Simulation summary

1. Hf4PdCu (Cmmm): PBEsol mass per unit volume 13.21 g/cc, formation energy ΔEcp relative to the most competing phases 5 meV/atom, density of states at the Fermi level 0.57 per eV per atom
2. CaLaMnSbO6 (Pc): r2SCAN formation energy per atom -2.6 eV per atom
3. Lu3Mg2CrS8 (R-3m): r2SCAN formation energy per atom -1.9 eV per atom
4. Ta3O7F (Cmmm): MPB, on r²SCAN with the gap of HSE06 minimum pitch between two waveguides at 633 nm 813 nm
5. ZnCu2SiTe2S2 (Fmm2): HSE06 theoretical E_gap 1.0 eV
6. ilmenite AgSbO3 (R-3): HSE06+D3 theoretical minimum vertical gap between the valence and conduction bands 1.97 eV, theoretical electronic band gap Eg with SOC included 1.89 eV, mass per unit volume 6.84 g/cc, formation energy ΔEcp relative to the most competing phases 19 meV/atom; vs experiment: band gap = 2.5 eV (ilmenite, ceramic, 300 K, spectroscopic ellipsometry); AgSbO3 (Fd-3m): optical gap = 2.3 eV (at room temperature, by spectroscopic ellipsometry, on a polished pressed pellet)
7. RhSc2Y (Pnma): r2SCAN compression modulus 70 GPa
8. Ru6LiP4 (P-6m2): r2SCAN formation energy per atom -0.6 eV per atom
9. CeBaN2 (P63/mmc): PBEsol, with HSE06's band energies n-type weighted mobility μn(md*/m0)^(3/2) 120 cm²/Vs, weighted hole mobility μ(m*_DOS/me)^(3/2) 89 cm²/Vs, μh ⊥ c (tetragonal, trigonal or hexagonal) 56 cm²/Vs, electron mobility μn parallel to c (tetragonal, trigonal or hexagonal symmetry) 100 cm²/Vs, μ_amb 72 cm²/Vs
10. W2InKO8 (P-3m1): r2SCAN formation energy per atom -2.2 eV per atom
11. PtLaI (P-3m1): HSE06, with r²SCAN's spin-orbit correction theoretical energy gap of the photodiode's absorbing layer 1.33 eV
12. V3SiC (Cmcm): r2SCAN shear elastic modulus 125 GPa, tensile modulus 318 GPa
13. 2H-ZnS: HSE06 theoretical E_gap 3.4 eV; vs experiment: band gap = 3.91 eV (2H, 2 K, gap at Gamma)
14. Al3Ni2Sc5 (Cmcm): r2SCAN mass per unit volume 3.68 g/cc, formation energy ΔEcp relative to the most competing phases 82 meV/atom, cohesive energy per atom 4.46 eV per atom, density of states at the Fermi level 0.64 per eV per atom
15. Cd2CaP2 (P-3m1), temperature: 300, carriers: electrons, doping: 19: r2SCAN effective phonon energy for polar optical scattering 36 meV, longitudinal elastic stiffness given to AMSET 113 GPa
16. Ni2Co (Immm), (013) face: r2SCAN work function φ 4.9 eV
17. Fe3Zr2Ge (P63/mmc): r2SCAN ratio of the second-largest to the largest principal plasma energy 0.75, α_sol (flat surface) 41 %, visible light transmission (VLT) at 10 nm film thickness 20 %, quasi-static Q_LSPR (−ε1/ε2) at 633 nm 0.01, reflectance at 633 nm 59 %, reflectance contrast between polarisations at 633 nm 1 points
18. Ta4Li2O11 (R-3c): r2SCAN shear elastic modulus 53 GPa, tensile modulus 143 GPa
19. ordered Mg0.5Cd0.5S (Pmn21): HSE06 theoretical minimum vertical gap between the valence and conduction bands 3.06 eV, theoretical electronic band gap Eg with SOC included 3.03 eV
20. Pb4KS5 (I4/m): r²SCAN+rVV10, from the Fermi surface average unscreened plasma frequency 2.37 eV
21. Mn3Cd2O8 (C2/m): HSE06 theoretical E_gap 3.1 eV
22. Ta2Ra2O7 (Cmcm): r²SCANh volume per atom 15 Å³ per atom
23. Nb2SnZnO8 (C2/c): r2SCAN net magnetic moment μ 0.0 μ_B/atom
24. ThY2 (R-3m): the Boltzmann equation for a metal (r²SCAN, scaled by Ziman's formula, with PBEsol's spin-orbit correction) r2SCAN Ziman electron-phonon resistivity at 77 K, SOC-corrected where applicable 8.70 μΩ-cm
25. Ir2Mn (I4/mmm): r²SCAN+rVV10 site magnetic moment (max.) 3.34 Bohr magnetons, saturation magnetisation μ_0M_s 0.00 T, abs(P(EF)) 0.00 %, lowest energy among non-FM spin configurations, referenced to FM -219 meV per magnetic atom
26. Ga4GeSb2Te (I-42m): a photodiode's simulation (drift-diffusion, with HSE06's gap and carriers and r²SCAN's spectrum) photodetector bandwidth 98.02 GHz, η × f_3dB 85.80 GHz, saturation photocurrent density 37571.9 A/cm², quantum efficiency under 940 nm illumination 88 %
27. Zn2SiTe4 (I-4): a fit to the RPA's screening (on r²SCAN's bands) screening parameter 1.17 Å⁻¹
28. NaP (P212121): perturbation theory (r²SCAN) AMSET input high-frequency relative permittivity 7.0
29. Pt2LuSi2 (I4/mmm), (102) face: r2SCAN specific surface energy 1.3 J/m²
30. VSb6O12 (R-3): Meep, on r²SCAN wire-grid extinction ratio (ER) at λ = 365 nm 7.2 dB, 365 nm transmittance as a wire-grid polarizer 81 %
31. Ga2CuAsS2 (I-4m2): phonons at Γ and the response to a field (r²SCAN) AMSET input static dielectric constant ε0 12.1, effective phonon energy for polar optical scattering 37 meV
32. Nb6Mn3O11 (P-3m1), start: r²SCAN: G₀W₀@r²SCAN fundamental gap from single-shot GW on top of r²SCAN 1.15 eV, G0W0/r2SCAN lowest spin-allowed direct bandgap 1.52 eV, CBM spin splitting (G0W0, r²SCAN starting point) 0.00 eV, valence band edge spin splitting (G0W0 on r2SCAN) 0.00 eV